First-principles data

## Ga<sub>2</sub>AlP<sub>2</sub>As in P3m1
SevenNet-l3i5 (machine-learned potential) results
volume: 21.6 Å³/atom

## alpha-sodium metavanadate
CHGNet 0.3.0 (machine-learned potential) results
volume: 15.1 Å³/atom
observed: NaVO3 (Cc): volume = 13.74 Å³/atom (diffraction)

## Mn<sub>3</sub>InC in Pm-3m
GGA-PBEsol results
volume: 11.5 Å³/atom

## FeCo3 in P2/m
GGA-PBEsol results
volume: 10.6 Å³/atom

## antiperovskite Mn₃AgN
SevenNet-l3i5 (machine-learned potential) results
volume: 12.8 Å³/atom
observed: volume = 12.99 Å³/atom (diffraction)

## SnSi4C5 in I-4m2
GGA-PBE results
volume: 11.5 Å³/atom

## TiMoN<sub>2</sub> in P-6m2
RPBE results
volume: 11.7 Å³/atom

## AlGaS3 in R3c
GGA-PBE results
volume: 18.1 Å³/atom

## B2 MgAu in Pm-3m
GGA-PBEsol results
volume: 17.3 Å³/atom
observed: volume = 17.31 Å³/atom (diffraction)

## PtAu in P4/mmm
PET-MAD-S 1.6 (machine-learned potential) results
volume: 16.5 Å³/atom

## ordered Ge<sub>0.25</sub>Sn<sub>0.75</sub>O<sub>2</sub> in Pmmm
DFT-LDA results
volume: 11.1 Å³/atom

## Cd3Hg2STe4 in Cm
DFT-LDA results
volume: 31.6 Å³/atom

## Sc<sub>6</sub>YGaN<sub>8</sub> in P-1
r2SCAN meta-GGA results
volume: 11.7 Å³/atom

## alpha-GeTe in R3m
PET-OMAD-S (machine-learned potential) results
volume: 26.1 Å³/atom
observed: GeTe (Fm-3m): volume = 27.27 Å³/atom (diffraction)

## beta-tin nitride
PET-OMat-S (machine-learned potential) results
volume: 17.1 Å³/atom

## ScSbGe<sub>2</sub>Se<sub>5</sub> in P3m1
rVV10 results
volume: 25.1 Å³/atom

## ScAlO3 in R-3
DFT-LDA results
volume: 9.8 Å³/atom
observed: ScAlO3 (Pnma): volume = 9.30 Å³/atom (293 K, diffraction)

## TiW3Ge8 in Pm
PET-MAD-S 1.6 (machine-learned potential) results
volume: 15.8 Å³/atom

## Li<sub>8</sub>S<sub>3</sub>O in Pm-3m
GGA-PBEsol results
volume: 13.2 Å³/atom

## ordered CoGe<sub>0.5</sub>Si<sub>0.5</sub> in C2/m
MACE-MPA-0 (machine-learned potential) results
volume: 12.6 Å³/atom

## FeCoPt<sub>2</sub> in Pmmm
EAM (force field) results
volume: 12.8 Å³/atom

## CsSnI<sub>3</sub> (cesium tin iodide) in R-3m
BLYP+D3 results
volume: 49.2 Å³/atom
observed: CsSnI3 (Pnma): volume = 43.59 Å³/atom (300 K, diffraction)

## NiCu<sub>3</sub> in Pmmm
PET-OMat-S (machine-learned potential) results
volume: 11.5 Å³/atom

## TiS2 in P-3m1
PBE+D3(BJ) results
volume: 17.9 Å³/atom
observed: volume = 19.14 Å³/atom (diffraction)

## InN (indium nitride)
r2SCAN meta-GGA results
volume: 15.6 Å³/atom
observed: volume = 15.39 Å³/atom (diffraction)

## ordered Na<sub>0.5</sub>Li<sub>0.5</sub>LaTi<sub>2</sub>O<sub>6</sub> in I4/mmm
r2SCAN meta-GGA results
volume: 11.6 Å³/atom

## FeTi2S4 in C2/m
GGA-PBE results
volume: 15.5 Å³/atom

## rutile molybdenum dioxide in P4<sub>2</sub>/mnm
SevenNet-0 (machine-learned potential) results
volume: 12.2 Å³/atom
observed: volume = 11.02 Å³/atom (diffraction)

## Ca<sub>2</sub>Ti<sub>2</sub>MnO<sub>8</sub> in C2/m
GGA-PBEsol results
volume: 11.8 Å³/atom

## CoPdSi<sub>2</sub> in P2<sub>1</sub>/m
PET-OMat-S (machine-learned potential) results
volume: 13.4 Å³/atom

## Hf<sub>2</sub>CoNi<sub>3</sub>Si<sub>4</sub> in C222
r2SCAN meta-GGA results
volume: 13.3 Å³/atom

## MnSeO<sub>3</sub> (manganese selenite) in Pnma
GGA-PBEsol results
remark: not the ground state
volume: 12.0 Å³/atom
observed: volume = 12.33 Å³/atom (diffraction)